Computed values

Crystal  Symmetry  Case  Theory  Remark  Result  experimental value
zirconium niobium vanadium nitride (ZrNbVN₃)  Imm2, no. 44  -2.4% biaxial strain in the (001) plane, other dimensions held  rSCAN  -  magnetic moment 0.25 μB per atom  -
hcp Li  P6₃/mmc, no. 194  -  HSE06 hybrid DFT  -  volume 20.5 Å³ per atom  volume 21.34 Å³/atom (78 K, diffraction)
Ti3Ir2NiGa2Al  Amm2  -  SevenNet-0 (machine-learned potential)  -  volume 14.8 Å³ per atom  -
intermetallic Pd₇Cu  Fm3̄m, no. 225  -  BEEF-vdW  -  bulk modulus 142 GPa  -
Sn2SSe3  C2/m  C2/m order with 46% unlike pairs  HSE06+D3(BJ)  doubtful: it includes the strain energy of another functional's geometry  energy relative to the Cm order with 50% unlike pairs 0.598 meV/atom  -
layered perovskite Ca₃Ti₂O₇  -  +1.5% biaxial strain in the (001) plane  DFT (PBEsol)  -  volume 12.0 Å³ per atom  -
HfCuGa  Pnma  -  MS-B86bl  doubtful: it includes the strain energy of another functional's geometry  formation energy -0.45 eV per atom  -
titanite-type CaGe2O5  C2/c  -  HSE06 hybrid DFT  -  formation energy -2.20 eV per atom  -
S2 Se2 Sn1 Zr1  P4̄, no. 81  at 4.5 GPa  DFT (PBEsol)  -  volume 24.2 Å³ per atom  -
InGa3Al3As7  R3m  -  HSE06 hybrid DFT  -  lattice constant a 4.059 Å; lattice constant c 69.75 Å; density 4.652 g/cm³; mean distance to the nearest neighbour 2.469 Å; shortest distance from In to its first shell of neighbours 2.563 Å; longest distance from In to its first shell of neighbours 2.633 Å  -
Hf8FeCoZn2  I4/mmm  -  PET-OMat-S (machine-learned potential)  -  volume 18.7 Å³ per atom  -
MoSnS2Se2  C2/m  -  DFT-LDA  -  volume 20.6 Å³ per atom  -
Co2 Ge1 Pt1 Si1  Amm2, no. 38  -  DFT-LDA  -  density of states within about 0.4 eV of the Fermi level 0.969 states/eV per atom; largest spin moment on one atom 0.379 μB  -
magnesium mercury sulfide (MgHg₃S₄)  C2/m, no. 12  -  GW (G₀W₀@r2SCAN)  -  calculated band gap 1.40 eV  -
YIn2Ga2As5  Immm  -  MACE-MPA-0 (machine-learned potential)  without LO-TO splitting  highest zone-center phonon 197 cm⁻¹  -
hafnium zirconium titanium oxide (Hf₂Zr₂TiO₁₀)  R3m, no. 160  -  vdW-DF  -  calculated smallest direct gap 2.130 eV  -
IrAgCu2Al4  P3m1  +0.8% uniaxial strain along [0001]  DFT (PBEsol)  -  volume 15.0 Å³ per atom  -
intermetallic Pt₃Co₅Pd₂  P3m1, no. 156  on the lattice of Fe3Co5Pd2  r2SCAN meta-GGA  -  density of states within about 0.2 eV of the Fermi level 0.845 states/eV per atom; spin polarisation near the Fermi level -66.16 %; largest spin moment on one atom 2.149 μB  -
Ba2Al3GaSe8  Pm  -  rSCAN  doubtful: it includes the strain energy of another functional's geometry  formation energy -1.46 eV per atom  -
cobalt tin oxide (CoSnO₃)  R3̄, no. 148  -3% uniaxial strain along [0001]  PET-OMat-S (machine-learned potential)  -  volume 11.6 Å³ per atom  -
Mg2ZnHg9S6Te6  Cm  -  r2SCAN meta-GGA  -  mean distance from the Zn site to its first shell of neighbours 2.333 Å  -
Sn4PbCdSe6  C2/m  -  DFT (PBEsol)  -  formation energy -0.46 eV per atom  -
iron silicide (FeSi₂)  Cmce, no. 64  at 2 GPa  OFR2  -  hole mass (harmonic mean over directions) 0.261 m_e  FeSi2 (Cmce) at ambient pressure: hole mass 0.9 m_e (multi-band fit to Udono's measured conductivity)
Ag3PSe4  Pmn21  -  HSE06 hybrid DFT  doubtful: this method may have relaxed the cell to another structure than the given one  calculated band gap 1.36 eV  -
PbSnHgSe3  P21/m  -  r2SCAN meta-GGA  -  hole mass (harmonic mean over directions) 0.409 m_e  -
Br3 C1 F3 Ge1  C2/m, no. 12  -  optB88-vdW  -  hole mass (harmonic mean over directions) 2.181 m_e  -
Sr2RuCuZn6  C2/m  -  HSE12s  -  density of states within about 0.2 eV of the Fermi level 0.344 states/eV per atom  -
neptunium antimonide (NpSb₂)  Cmce, no. 64  -  SCAN+rVV10  -  magnetic moment 1.25 μB per atom  -
scandium telluride (ScTe)  P6₃/mmc, no. 194  +1.5% biaxial strain in the (10-10) plane  HISS  doubtful: the k-mesh, or the interpolation on it, may be too coarse  density of states within about 0.2 eV of the Fermi level 0.450 states/eV per atom  -
nickeline (NiAs)  -  +2.25% biaxial strain in the (0001) plane  DFT (PBEsol)  -  lowest optical phonon at the zone centre (negative if imaginary) 99.70 cm⁻¹  -
calcium magnesium hafnium nitride (CaMg₂Hf₉N₃)  P3̄m1, no. 164  -  HSE06 hybrid DFT  doubtful: it includes the strain energy of another functional's geometry  formation energy -0.55 eV per atom  -
ruthenium oxide (Ru₂O₃)  C2/m, no. 12  on the lattice of V2O3  r2SCAN meta-GGA  -  density of states within about 0.2 eV of the Fermi level 0.470 states/eV per atom  -